First-principles data

Task: estimate the r²SCAN result for Ir2Si3 [P21/m].
Answer: volume per atom 14.5 Å³ per atom

Q: What does r²SCAN give for BaLaNbO5 [P1]?
A: The volume per atom is 14.8 Å³ per atom.

Task: estimate the r²SCAN result for CuRhRaH6 [P21/c].
Answer: volume per atom 11.1 Å³ per atom

Q: What does r2SCAN+rVV10 give for NiSi2S5 [Pmma]?
A: The volume per atom is 20.5 Å³ per atom.

Q: What does r2SCAN+U give for MoFeF6 [R-3]?
A: The volume per atom is 13.2 Å³ per atom.

Task: estimate the r2SCAN+rVV10 result for Pt3CTe [R-3].
Answer: volume per atom 16.9 Å³ per atom

Task: estimate the r²SCAN result for Li5MgNi2ScIrO10 [C2].
Answer: volume per atom 9.0 Å³ per atom

Task: estimate the r2SCAN+rVV10 result for Cr2Si [I4/mmm].
Answer: volume per atom 11.6 Å³ per atom

Task: estimate the r2SCAN+rVV10 result for NbInBiTe5 [P-1].
Answer: volume per atom 33.2 Å³ per atom

Experiment gives CoO (Fm-3m) a volume of 9.68 Å³/atom (diffraction).
Q: What does r2SCAN+U give for CoO [P42/mnm]?
A: The volume per atom is 12.5 Å³ per atom.

Task: estimate the HSE06 result for Ga3As2P [Imm2].
Answer: volume per atom 22.0 Å³ per atom

Q: What does r²SCAN give for RuNaO2F2 [P-421m]?
A: The volume per atom is 12.2 Å³ per atom.

Task: estimate the r²SCAN result for BeFe4V2Si [P4/mmm].
Answer: volume per atom 10.4 Å³ per atom

Experiment gives LiBO2 (P21/c) a volume of 9.26 Å³/atom (diffraction).
Q: What does r²SCAN give for LiBO2 [I-42d]?
A: The volume per atom is 7.1 Å³ per atom.

Task: estimate the r2SCAN+U result for Fe2OF4 [Pmma].
Answer: volume per atom 12.0 Å³ per atom

Task: estimate the r2SCAN+rVV10 result for ZnAl2SnO5 [P21].
Answer: volume per atom 13.5 Å³ per atom

Q: What does r2SCAN+rVV10 give for (Te4)(S2O6) [P-1]?
A: The volume per atom is 19.7 Å³ per atom.

Task: estimate the r²SCAN result for Sc4B [Cmcm].
Answer: volume per atom 20.7 Å³ per atom

Task: estimate the r2SCAN+U result for Ba2Ti5O9 [Pmm2].
Answer: volume per atom 12.4 Å³ per atom

Q: What does HSE06 give for Nb2HgSrO7 [Imma]?
A: The volume per atom is 13.3 Å³ per atom.

Task: estimate the r²SCAN result for GaMn2ScGe [I4mm].
Answer: volume per atom 16.9 Å³ per atom

Q: What does r²SCAN give for WNbSrO6 [P4/nmm]?
A: The volume per atom is 13.4 Å³ per atom.

Q: What does r²SCAN give for VRh2Ge [I4/mmm]?
A: The volume per atom is 13.6 Å³ per atom.

Task: estimate the HSE06 result for Ra2SiO4 [Pnma].
Answer: volume per atom 17.1 Å³ per atom

Q: What does r2SCAN+U give for NbNiYO5 [C2/m]?
A: The volume per atom is 11.6 Å³ per atom.

Q: What does r²SCAN give for Rh3Sc2Ca [P4/mmm]?
A: The volume per atom is 17.5 Å³ per atom.

Q: What does r2SCAN+rVV10 give for AcAs [Fm-3m]?
A: The volume per atom is 33.0 Å³ per atom.

Q: What does r²SCAN give for Hf3GeO8 [I-42m]?
A: The volume per atom is 10.8 Å³ per atom.

Q: What does r²SCAN give for TaB6 [P-3m1]?
A: The volume per atom is 8.3 Å³ per atom.

Q: What does r²SCAN give for PbCsAsSe3 [P213]?
A: The volume per atom is 38.7 Å³ per atom.

Task: estimate the r²SCAN result for MgZn3Se4 [P-43m].
Answer: volume per atom 23.6 Å³ per atom

Q: What does r2SCAN+rVV10 give for Cu3SF [P-1]?
A: The volume per atom is 14.7 Å³ per atom.